{"formula": "(100)-oriented orthorhombic Al₃As₂Sb surface", "sg": "Imm2, #44", "case": "film thickness 8.3 Å", "xc": "DFT (PBEsol)", "calculated smallest valence-to-conduction band gap at the same k-point [eV]": 1.180}
{"formula": "gallium arsenide (GaAs)", "case": "(110) facet, film thickness 4.0 Å", "xc": "PBE+SOC", "calculated smallest valence-to-conduction band gap at the same k-point [eV]": 1.893, "experimental value": "bulk GaAs (sphalerite, F-43m): band gap 1.42 eV (298 K)"}
{"formula": "(100)-oriented tetragonal Cd₄MgSe₂Te₃ surface", "sg": "I4̄m2, #119", "case": "film thickness 4.5 Å", "xc": "DFT (PBEsol)", "calculated smallest valence-to-conduction band gap at the same k-point [eV]": 1.832}
{"formula": "(112̄0)-oriented 2H-silicon carbide surface", "sg": "P6₃mc, #186", "case": "H-capped slab of thickness 10.8 Å", "xc": "HSE06@PBE", "calculated smallest valence-to-conduction band gap at the same k-point [eV]": 3.751, "experimental value": "bulk SiC (3C, F-43m): smallest direct gap 6.0 eV (298 K)"}
{"formula": "SnGeN2", "sg": "Ima2", "xc": "hybrid DFT (HSE06)", "calculated smallest valence-to-conduction band gap at the same k-point [eV]": 2.214}
{"formula": "(001)-oriented beta-NOTa surface", "sg": "P2₁/c, #14", "case": "film thickness 7.6 Å", "xc": "HSE06@PBE", "calculated smallest valence-to-conduction band gap at the same k-point [eV]": 3.162, "experimental value": "bulk NOTa (P21/c): smallest direct gap 2.67 eV (powder, optical)"}
{"formula": "(112̄0)-oriented rhombohedral AlGaNP surface", "sg": "R3m, #160", "case": "film thickness 5.3 Å", "xc": "HSEsol", "calculated smallest valence-to-conduction band gap at the same k-point [eV]": 1.699}
{"formula": "(112̄0)-oriented hexagonal BrI₂Na₃ surface", "sg": "P6̄m2, #187", "case": "film thickness 6.5 Å", "xc": "hybrid DFT (HSE06)", "calculated smallest valence-to-conduction band gap at the same k-point [eV]": 4.517}